Formula  Space group  System  Functional  Remark  Result  expt.
(010) Mg2 Pd3 Zn4 surface  C2/m  3.9 Å slab  r2SCAN  -  workfunction 3.36 eV  -
Fr2RbSb  P63/mmc  (0001) surface, 6.0 Å film  HSE06  -  conduction band minimum below the vacuum level 1.54 eV  -
RbHgF2Br  P21/m  (110) surface, 15.6 Å film  LDA  -  VBM depth below vacuum 6.67 eV  -
Ga1 La4 Sb1  C2/c  -  HSE06  doubtful: it includes the strain energy of another functional's geometry  ΔEf -0.72 eV atom⁻¹  -
I2 Se2 Zr1  C2/m  2D form, 4L  rVV10  doubtful: the cell may not be fully relaxed  theoretical Eg 1.03 eV  -
ScAgZn2  F-43m  neutral Zn vacancy (next to 4 Sc and 4 Zn), 32-atom cell  r2SCAN  -  average DOS within approximately ±0.4 eV of the Fermi level 0.439 states/eV per atom  -
Ga3AlP3Sb  Amm2  Sn substituting for Al, 1 in 4  r²SCAN+rVV10  -  theoretical largest energy gap near the Fermi level 0.412 eV; theoretical energy gap between occupied and unoccupied states 0.000 eV  -
Mn2 Si2 Y1  I4/mmm  -  PBEsol  -  cell parameter a 3.844 Å; c 10.23 Å; volumetric mass density 5.601 g/cm3; average nearest-neighbor distance ⟨dNN⟩ 2.464 Å; shortest interatomic contact 2.334 Å  a = 3.929, c = 10.417 Å (powder X-ray diffraction), density 5.18 g/cm³ (ThCr2Si2 type, powder, 293 K, from lattice constants, neutron diffraction)
(100) Ta1 Ti1 surface  Cmmm  9.3 Å slab  PBEsol  -  workfunction 4.71 eV  -
(0001) Al2 Fe5 surface  R-3m  11.6 Å slab  PBEsol  -  average DOS within approximately ±0.2 eV of the Fermi level 0.666 states/eV per atom; spin polarization around the Fermi energy -37.99 %; highest spin moment of any atom 2.563 μ_B  -
Mn4CoAl5  P4/mmm  -  PBEsol  -  theoretical Eg 0.00 eV  -
Bi3 Sb2 Te2  C2/m  -  MVS  -  average DOS within approximately ±0.2 eV of the Fermi level 0.227 states/eV per atom  -
Ag8 Ca3 Ga1  Cm  point defect Ga_Ca⁰ (next to 12 Ag and 4 Ca), supercell of 36 atoms  r2SCAN  -  average DOS within approximately ±0.4 eV of the Fermi level 0.391 states/eV per atom  -
ordered Sn0.5Ge0.5  P63mc  -  r2SCAN  -  cell parameter a 4.318 Å; c 7.120 Å; volumetric mass density 5.529 g/cm3; average nearest-neighbor distance ⟨dNN⟩ 2.649 Å; minimum interatomic distance excluding H atoms 2.649 Å  -
Np2Pt2In  P4/mbm  (100) surface, 7.6 Å film  PBEsol  -  workfunction 3.30 eV  -
La6Ir2CoAu  R3  Pt substituting for Ir (next to 1 Co and 6 La), 1 in 6  AM05  doubtful: it includes the strain energy of another functional's geometry  substitution energy -0.62 eV  -